First-principles data

Compound	Space group	Case	Method	Remark	Result	experiment
Al3B5N8	Cm	neutral Al vacancy (site 1 of 3), 32-atom cell, from the pure elements	r2SCAN meta-GGA	doubtful: the run may have ended in a false, metastable or unconverged electronic or spin state	energy of formation 7.67 eV	-
CoFe intermetallic	-	(110) film, about 10 Å thick, with Ag for the outermost Fe	r2SCAN meta-GGA	-	WF 4.64 eV	-
SnPbNF	Pmm2, No. 25	sheet, 1 layer	rev-vdW-DF2	-	energy of cleavage 0.65 J/m2	-
titanium molybdenum tantalum sulfide (TiMo2TaS8)	Pmm2, No. 25	neutral sulfur vacancy (next to 2 Mo and 1 Ti), 24-atom cell	GFN1-xTB (tight binding)	-	D(E) averaged from about 0.4 eV below to about 0.4 eV above EF 0.674 states/eV per atom	-
AgCu2 intermetallic	P-3m1, No. 164	(10-10) surface plane, 4.7 Å film	r2SCAN meta-GGA	-	mean nearest-neighbor separation 2.489 Å; extent of the slab's atomic coordinates along the surface normal 3.283 Å; minimum interatomic distance 2.416 Å	-
potassium chloride (KCl)	-	(110) film, about 9 Å thick	r2SCAN meta-GGA	-	CBM depth below vacuum 0.92 eV	-
GeSb2SeTe3	R3m	-	rev-vdW-DF2	-	formation energy -0.16 eV atom⁻¹	-
TaS2	R-3m	sheet, 2 layers	RPBE	-	WF 4.98 eV	TaS2 (P63/mmc): work function = 5.6 eV
Ca2NF	R-3m	(11-20) surface, 7.1 Å film	DFT (PBE)	-	calculated energy gap 0.93 eV	-
aluminum gallium antimonide (AlGaSb2)	P-4m2, No. 115	-	PBE0	doubtful: it includes the strain energy of another functional's geometry	mixing energy relative to GaSb and AlSb in the F-43m structure 1.381 meV/atom	-
TaNbC	P3m1	neutral Ta vacancy, 27-atom cell	WC	-	D(E) averaged from about 0.4 eV below to about 0.4 eV above EF 0.479 states/eV per atom	-
niobium selenide (NbSe2)	P6_3/mmc, No. 194	sheet, 3 layers	DFT-LDA	-	D(E) averaged from about 0.2 eV below to about 0.2 eV above EF 0.866 states/eV per atom	-
beta-Sn3N4	P63/m	-	SevenNet-l3i5 (machine-learned potential)	-	mean atomic volume 17.4 Å3/atom	-
alpha-quartz SiO2	P3_121, No. 152	-	r2SCAN+D3(BJ)	doubtful: it includes the strain energy of another functional's geometry	formation energy -3.07 eV atom⁻¹	formation enthalpy = -911.5 kJ/mol (low-temperature quartz, 298 K)
LiCd	R-3m	(10-10) surface, 6.1 Å film	PBE+D3	doubtful	D(E) averaged from about 0.2 eV below to about 0.2 eV above EF 0.480 states/eV per atom	-
lithium niobium bismuth oxide (Li2NbBiO6)	R-3, No. 148	(11-20) surface plane, 7.8 Å film	HSE03	-	calculated energy gap 2.20 eV	-